Simulation summary

tetragonal Y₂CoPd (P4/mmm)
functional: r2SCAN
volume: 20.5 Å³ per atom

6H-Ba₃CeRu₂O₉
functional: r2SCAN
volume: 14.8 Å³ per atom
measured: volume = 14.53 Å³/atom (diffraction)

FeNi (I41/amd)
functional: r2SCAN
volume: 11.3 Å³ per atom
measured: FeNi (P4/mmm): volume = 11.49 Å³/atom (diffraction)

monoclinic Rb₃Ni₂PaO₆ (C2/m)
functional: r2SCAN+U
volume: 14.9 Å³ per atom

monoclinic Tl₃Bi₂MnSe₆ (C2/m)
functional: r2SCAN+rVV10
volume: 27.3 Å³ per atom

tetragonal Ca₃HfPd₄ (P4/mmm)
functional: r2SCAN
volume: 20.8 Å³ per atom

hexagonal PrCdTl (P6₃/mmc)
functional: r2SCAN
volume: 27.3 Å³ per atom

BaZnGaF7 (P21/c)
functional: r2SCAN
volume: 13.1 Å³ per atom
measured: volume = 13.11 Å³/atom (295 K, diffraction)